Calculated properties

Within PET-OMat-S (machine-learned potential), titanite-type CaGe2O5 (space group C2/c) (-2% uniaxial strain along [010]) is found to have an atomic volume of 11.8 Å³ per atom. In experiments on unstrained CaGe2O5 (P1), the volume is 11.28 Å³/atom (diffraction).